First-principles data

Within DFT-HSE06, a (100) film of Sc5SbSe5 (about 12 Å thick (on the ordered crystal's own axes), with Bi for the outermost Sc) is found to have a VBM depth below vacuum of 4.1 eV. Within BLYP, a (100) slab of orthorhombic MgH2OCl2 (Pnma) (4.4 Å thick layer) is found to have a VBM depth below vacuum of 6.7 eV. A (110) slab of orthorhombic CsVSe3 (C2221) (6.5 Å thick layer) was studied in DFT-HSE06 (remark: doubtful: it includes the strain energy of another functional's geometry), where its surface energy equals 0.1 J m⁻². Within HSE12s, the (100) surface of AlB2As3 (I-4m2) (3.5 Å film) is found to have a CBM depth below vacuum of 3.8 eV. A neutral Pb-on-Sn antisite in PbSnSeTe (P2/m) (32-atom cell) was studied in DFT-r2SCAN, where its mean outward displacement of first-shell atoms from the defect site equals 0.029 Å and its largest displacement magnitude among host-lattice atoms equals 0.161 Å. Within rev-vdW-DF2, the neutral point defect Vac_Au (next to 3 Au) in orthorhombic Sr2Au3Ga (Pmm2) (calculated in a cell of 24 atoms) is found to have a N(E) within ~0.4 eV of EF of 0.514 states/eV per atom. Within mBEEF, orthorhombic Sc5Si2Bi (Fmmm) is found to have a N(E) within ~0.4 eV of EF of 1.049 states/eV per atom. Within MACE-MPA-0 (machine-learned potential), trigonal InFe2Co9N3 (P-3m1) is found to have a heat of formation of 0.0 eV atom⁻¹. tetragonal AgZnGa (I4mm) was studied in DFT-PBEsol, where its lowest zone-center optical phonon frequency (negative if imaginary) equals 109.1 cm-1. Within mBEEF, a neutral La vacancy (site 4 of 5) in MgLa14Bi (P4/mmm) (32-atom cell) is found to have a N(E) within ~0.4 eV of EF of 1.479 states/eV per atom. Ge substituting for Ga in Ga2Al4AsSb5 (Pmm2) (1 in 8) was studied in LAK, where its calculated largest gap near EF equals 0.696 eV and its calculated HOMO-LUMO gap equals 0.000 eV. Within WC, a (11-20) slab of trigonal SrYZn2Ga2 (P-3m1) (8.9 Å thick layer) (remark: doubtful: it includes the strain energy of another functional's geometry) is found to have a surface energy of 1.2 J m⁻². Within DFT-HSE06, a (11-20) slab of trigonal MgLaNi2P2 (P-3m1) (7.9 Å thick layer) is found to have a calculated VBM–CBM gap of 0.0 eV. Within DFT (LDA), a sheet of monoclinic TaSn2S6 (C2/m) (layer number N = 1) (remark: doubtful: it includes the strain energy of another functional's geometry) is found to have a heat of formation of -0.7 eV atom⁻¹. Within DFT-r2SCAN, a (110) slab of monoclinic barium pyrovanadate (C2/m) (18.5 Å thick layer) is found to have a calculated VBM–CBM gap of 3.7 eV. When bulk Ba2V2O7 (P-1) is measured, the band gap is 3.09 eV (powder, UV-visible absorption edge). The point defect Si_As in monoclinic Sb2AsS2 (C2/m) (site fraction 1/6) was studied in r2SCAN+rVV10 (remark: doubtful: it includes the strain energy of another functional's geometry), where its substitutional energy equals 1.0 eV. Within DFT-PBEsol, Pb substituting for Si in Ta2Si (I4/mcm) (1 in 8) is found to have a substitutional energy of 4.7 eV. Within DFT-HSE06, a (110) slab of tetragonal Fe3Pt2Ni (P4/mmm) (5.6 Å thick layer) is found to have a work function of 4.7 eV. Within MS-B86bl, the point defect Sb_Te (site 1 of 2) in triclinic Pt4S3Se3Te2 (P1) (site fraction 1/4) is found to have a N(E) within ~0.4 eV of EF of 0.310 states/eV per atom. The (10-10) surface of NiIn6Bi2 (P-62m) (20.6 Å film) was studied in r2SCAN+rVV10, where its work function equals 4.2 eV. Cd substituting for Ag (site 2 of 2) in Ba2Ag2Se3 (P-1) (1 in 8) was studied in MACE-MPA-0 (machine-learned potential), where its substitutional energy equals 0.0 eV. Within DFT-HSE06, a (11-20) slab of rhombohedral KCd2Zn2As3 (R-3m) (8.4 Å thick layer) is found to have a calculated minimum direct band gap of 1.155 eV. Within DFT (LDA), the (110) surface of CdO (Pm-3n) (8.8 Å film) is found to have a calculated minimum direct band gap of 0.771 eV. Experiment gives bulk CdO (rock salt, Fm-3m) a smallest direct gap of 2.3 eV. Within DFT-PBEsol, the point defect As_Si in tetragonal SrRhGeSi2 (I4mm) (site fraction 1/10) is found to have a substitutional energy of -0.1 eV.